ZnSc2S4 thiospinel: theory against experiment

Lattice constant a. Calculations give 10.49 Å with r²SCAN0, 10.49 Å with r²SCAN, 10.29 Å with LDA, 10.41 Å with HSEsol, 10.66 Å with RPBE, 10.46 Å with r²SCAN+rVV10, 10.51 Å with HSE06, 10.5 Å with PBE0, 10.51 Å with optB88-vdW, 10.39 Å with PBEsol, 10.41 Å with PBE+D3, 10.38 Å with HSE06+D3, 10.47 Å with rev-vdW-DF2 and 10.54 Å with PBE. Experiment gives 10.481 Å (cubic spinel, powder X-ray diffraction).

Band gap. Calculations give 0.93 eV with r²SCAN, 0.23 eV with LDA, 0.38 eV with PBEsol, 1.56 eV with r²SCANh, 2.25 eV with PBE0, 1.26 eV with LAK, on the r²SCAN structure, 0.68 eV with BLYP, 1.68 eV with mBJ, 0.62 eV with RPBE, 1.57 eV with HSE06, 2.05 eV with GW (G0W0 from r²SCAN), 2.48 eV with QSGW, on the r²SCAN structure, 0.89 eV with r²SCAN+rVV10 and 1.82 eV with DD-r²SCANH with spin-orbit coupling. Measurements give 2.07 eV (powder, diffuse reflectance) and 2.1 eV (optical gap, at 300 K, by optical measurement).